First-principles data

With GGA-PBEsol, we obtain for Ga3P2As (P3m1) a mean atomic volume of 21 Å3/atom. Calculations on ordered Hf0.25Zr0.5Ti0.25S2 (R3m) with GGA-PBEsol yield a mean atomic volume of 18 Å3/atom. Calculations on NiAg2O4 (I41/a) with PET-OMAD-S (machine-learned potential) yield a mean atomic volume of 11 Å3/atom. Calculations on ordered Ta0.5Nb0.5Mn2 (Amm2) with GGA-PBE yield a mean atomic volume of 13 Å3/atom. With MACE-MPA-0 (machine-learned potential), we obtain for HfTi2VSi4 (Pmm2) a mean atomic volume of 15 Å3/atom. Calculations on CsLaP2O7 (P4/mmm) with r²SCAN yield a mean atomic volume of 12 Å3/atom. With GGA-PBEsol, we obtain for cubic strontium zirconate (at a pressure of 3 GPa) a mean atomic volume of 14 Å3/atom. As measured, SrZrO3 (Pnma) at ambient pressure has a volume of 13.79 Å³/atom (diffraction). With PET-OMat-S (machine-learned potential), we obtain for Li2MgMn3O8 (R-3m) (+2.4% axial strain in the [0001] direction) a mean atomic volume of 10 Å3/atom. With GGA-PBE, we obtain for germanium (Ge) (C2/m) (at a pressure of 1.5 GPa) a mean atomic volume of 20 Å3/atom. In the lab, Ge (Fd-3m) at ambient pressure shows a volume of 22.63 Å³/atom (298 K, diffraction). With PET-OMat-S (machine-learned potential), we obtain for CsGeClI2 (Pmmm) a mean atomic volume of 39 Å3/atom. With GGA-PBE, we obtain for FeCoGeSi (P21) a mean atomic volume of 12 Å3/atom. Calculations on NbMoN2 (Imm2) (+3% biaxial strain in the (001) plane) with GGA-PBE yield a mean atomic volume of 11 Å3/atom. Calculations on cubic zinc telluride with WC yield a mean atomic volume of 28 Å3/atom. Experiment gives it a volume of 28.08 Å³/atom (diffraction). With GGA-PBE, we obtain for HfSi3O8 (P2) ((001) in-plane biaxial strain of +0.75%) a mean atomic volume of 9 Å3/atom. Calculations on ordered Mg0.75Zn0.25O (Cmmm) with DFT-LDA yield a mean atomic volume of 9 Å3/atom. With CHGNet 0.3.0 (machine-learned potential), we obtain for monoclinic tungsten trioxide (P21/c) ((001) in-plane biaxial strain of +2%) (remark: doubtful) a mean atomic volume of 15 Å3/atom. Experiment gives unstrained WO3 (P21/c) a volume of 13.24 Å³/atom (diffraction). Calculations on WNbP2Br2 (P-6m2) ((0001) in-plane biaxial strain of +1.6%) with rev-vdW-DF2 yield a mean atomic volume of 20 Å3/atom. Calculations on IrCoNiAl3 (P4mm) with GGA-PBEsol yield a mean atomic volume of 12 Å3/atom. Calculations on ordered ZnS0.75Se0.25 (Pm) (+0.75% axial strain in the [001] direction) with PET-OMat-S (machine-learned potential) yield a mean atomic volume of 21 Å3/atom. With PET-OMAD-S+D3(BJ) (machine-learned potential), we obtain for Si2O3H2 (R-3) a mean atomic volume of 12 Å3/atom. As measured, it has a volume of 13.20 Å³/atom (diffraction). Calculations on SnC3 (P-4m2) with PET-OMAD-S (machine-learned potential) yield a mean atomic volume of 10 Å3/atom. With PET-OMat-S (machine-learned potential), we obtain for SrInVO4 (I4mm) (at a pressure of 2.5 GPa) a mean atomic volume of 13 Å3/atom. Calculations on ordered Sn0.25Si0.5Ge0.25O2 (C2) with r²SCAN yield a mean atomic volume of 15 Å3/atom. Calculations on TiPt3Si4 (Pm) (+3% biaxial strain in the (001) plane) with GGA-PBE yield a mean atomic volume of 16 Å3/atom. Calculations on CuAlAsBr (I212121) ((001) in-plane biaxial strain of -1.6%) with GGA-PBE yield a mean atomic volume of 25 Å3/atom. With r²SCAN+D3(BJ), we obtain for zinc silicon nitride (ZnSiN2) (P-6m2) (at a pressure of 6 GPa) a mean atomic volume of 11 Å3/atom. With SevenNet-l3i5 (machine-learned potential), we obtain for Ru3Co4Ni (Amm2) a mean atomic volume of 12 Å3/atom. With SevenNet-l3i5 (machine-learned potential), we obtain for Pb2SnTiO6 (Pmm2) a mean atomic volume of 15 Å3/atom. Calculations on Ga5AlP6 (C222) (+2.4% biaxial strain in the (001) plane) with GGA-PBEsol yield a mean atomic volume of 21 Å3/atom. Calculations on ordered K0.5Na0.5Pt2Se1.5S1.5 (Cm) ((001) in-plane biaxial strain of -0.8%) with GGA-PBE yield a mean atomic volume of 24 Å3/atom. Calculations on cuprite cuprous oxide with r²SCAN+D3(BJ) yield a mean atomic volume of 13 Å3/atom. Measurements on Cu2O (Pn-3m) find a volume of 12.96 Å³/atom (diffraction). With GGA-PBEsol, we obtain for CaSnO2 (Pmma) a mean atomic volume of 15 Å3/atom.